Simulation summary

compound	symmetry	system	method	remark	result	measured
SrCaO2	R-3m	at 2 GPa	PBE	-	lattice constant a 3.519 Å; lattice constant c 17.29 Å; density 4.290 g/cm³; mean distance to the nearest neighbour 2.468 Å; shortest distance from Sr to its first shell of neighbours 2.539 Å; longest distance from Sr to its first shell of neighbours 2.539 Å	-
hexagonal GeSb₄Te₇	-	-	rev-vdW-DF2	-	lattice constant a 4.310 Å; lattice constant c 23.60 Å; density 6.357 g/cm³; mean distance to the nearest neighbour 3.033 Å; shortest distance from Sb to its first shell of neighbours 3.025 Å; longest distance from Sb to its first shell of neighbours 3.195 Å	a = 4.27, c = 23.84 Å (powder, X-ray diffraction), density 6.503 g/cm³ (trigonal, calculated from lattice parameters)
corundum-type Co₄Nb₂O₉	-	-	PBE+U	-	lattice constant a 5.218 Å; lattice constant c 14.27 Å	a = 5.177, c = 14.168 Å (diffraction)
rutile-type ZrO2	P42/mnm	+0.5% biaxial strain in the (001) plane	PBEsol	-	lattice constant a 4.878 Å; lattice constant c 3.233 Å; density 5.320 g/cm³; mean distance to the nearest neighbour 2.100 Å; shortest distance from O to its first shell of neighbours 2.100 Å; longest distance from O to its first shell of neighbours 2.108 Å	unstrained ZrO2 (phase not stated): density 6.1 g/cm³ (structural zirconia ceramic)
CrTaTe₄	P2/m	spin polarisation off	rev-vdW-DF2	-	lattice constant a 6.250 Å; lattice constant b 3.601 Å; lattice constant c 6.816 Å; density 8.047 g/cm³; mean distance to the nearest neighbour 2.692 Å	-
Heusler AuCuZn₂	-	uniaxial strain ∥ [111]: +2%	PBE	-	lattice constant a 6.176 Å; density 11.04 g/cm³; mean distance to the nearest neighbour 2.654 Å; shortest distance from Au to its first shell of neighbours 2.666 Å; longest distance from Au to its first shell of neighbours 2.699 Å	unstrained AuCuZn2 (β″, Heusler (Cu2MnAl type), Fm-3m): a = 6.127 Å (alloy 25.22 Au, 24.72 Cu, 50.06 at.% Zn)
C₃HfTaV	P3̄m1	P3̄m1 atomic arrangement with 33% mixed pairs	PBE	-	lattice constant a 3.156 Å; lattice constant c 15.24 Å; density 11.28 g/cm³; mean distance to the nearest neighbour 2.197 Å	-
O₈Si₃Ti	Cmmm	-	PBEsol	-	lattice constant a 6.026 Å; lattice constant b 6.121 Å; lattice constant c 5.519 Å; density 4.243 g/cm³; mean distance to the nearest neighbour 1.794 Å	-
O₂Si	C2	under an applied pressure of 2.5 GPa	PBE	-	lattice constant a 7.551 Å; lattice constant b 11.93 Å; lattice constant c 4.893 Å; density 1.998 g/cm³; mean distance to the nearest neighbour 1.621 Å; shortest distance from O to its first shell of neighbours 1.605 Å	O2Si (phase not stated) at ambient pressure: density 2.6 g/cm³ (298 K)
FeCrF5	P-1	-	PBE+U	-	lattice constant a 5.398 Å; lattice constant b 5.403 Å; lattice constant c 7.577 Å	-
GeO₄Sn	Pmn2₁	-	PBE	-	lattice constant a 3.093 Å; lattice constant b 9.340 Å; lattice constant c 4.634 Å; density 6.335 g/cm³; mean distance to the nearest neighbour 1.963 Å; shortest distance from Sn to its first shell of neighbours 2.044 Å	-
FeGa₂Te₄	P4̄2m	+1% (001) biaxial strain	PBEsol	not the ground state	lattice constant a 5.909 Å; lattice constant c 5.892 Å; density 5.696 g/cm³; mean distance to the nearest neighbour 2.585 Å; shortest distance from Fe to its first shell of neighbours 2.558 Å; longest distance from Fe to its first shell of neighbours 2.558 Å	-
AuSn8Sb	C222	+0.75% biaxial strain in the (001) plane	PBE	-	lattice constant a 6.718 Å; lattice constant b 12.60 Å; lattice constant c 6.738 Å; density 7.384 g/cm³; mean distance to the nearest neighbour 2.956 Å; shortest distance from Au to its first shell of neighbours 2.929 Å	-
HfO₄Zr	P2₁	+2.4% (001) biaxial strain	PBEsol	-	lattice constant a 5.155 Å; lattice constant b 5.177 Å; lattice constant c 5.155 Å; density 8.056 g/cm³; mean distance to the nearest neighbour 2.089 Å; shortest distance from Hf to its first shell of neighbours 2.061 Å	-
CoMoTi	Amm2	-	PBE	-	lattice constant a 8.007 Å; lattice constant b 5.007 Å; lattice constant c 8.719 Å	-
Mg4GeSiO8	P3m1	+0.8% uniaxial strain along [0001]	r2SCAN	-	lattice constant a 5.944 Å; lattice constant c 4.894 Å; density 3.615 g/cm³; mean distance to the nearest neighbour 1.805 Å; shortest distance from Si to its first shell of neighbours 1.629 Å; longest distance from Si to its first shell of neighbours 1.657 Å	-
AuCuSn8	C222	-1.2% biaxial strain in the (100) plane	PBE	-	lattice constant a 6.716 Å; lattice constant b 11.58 Å; lattice constant c 6.454 Å; density 8.005 g/cm³; mean distance to the nearest neighbour 2.812 Å; shortest distance from Cu to its first shell of neighbours 2.784 Å	-
8H-ZnS	P63mc	-2% biaxial strain in the (0001) plane	PBE	-	lattice constant a 3.769 Å; lattice constant c 25.45 Å; density 4.134 g/cm³; mean distance to the nearest neighbour 2.330 Å; shortest distance from Zn to its first shell of neighbours 2.330 Å; longest distance from Zn to its first shell of neighbours 2.351 Å	unstrained ZnS (8H, P63mc): a = 3.82, c = 24.96 Å; unstrained ZnS (α, P63mc): density 3.98 g/cm³ (300 K)
BaWSb2	I4/mmm	-	PBEsol	-	lattice constant a 4.169 Å; lattice constant c 25.43 Å; density 8.489 g/cm³; mean distance to the nearest neighbour 2.977 Å	-
BaMn₂O₆Sr	P6̄m2	spin polarisation off	PBEsol	-	lattice constant a 5.515 Å; lattice constant c 4.707 Å; density 5.770 g/cm³; mean distance to the nearest neighbour 2.048 Å	-
As₆Ga₈PSb	Pmm2	+1% (001) biaxial strain	PBEsol	-	lattice constant a 8.138 Å; lattice constant b 8.142 Å; lattice constant c 5.617 Å; density 5.176 g/cm³; mean distance to the nearest neighbour 2.445 Å; shortest distance from Ga to its first shell of neighbours 2.378 Å	-
Ag₂BaPb	R3̄m	uniaxial strain ∥ [0001]: -1%	PBEsol	-	lattice constant a 4.924 Å; lattice constant c 16.34 Å; density 8.136 g/cm³; mean distance to the nearest neighbour 3.008 Å; shortest distance from Ba to its first shell of neighbours 3.317 Å; longest distance from Ba to its first shell of neighbours 3.936 Å	-
LaPb₂Ru₃	P6/mmm	under an applied pressure of 3 GPa	PBEsol	-	lattice constant a 5.755 Å; lattice constant c 4.209 Å; density 11.78 g/cm³; mean distance to the nearest neighbour 2.788 Å	-
F₆InKNi	Imma	-	PBE+U	-	lattice constant a 7.440 Å; lattice constant b 7.816 Å; lattice constant c 10.74 Å	-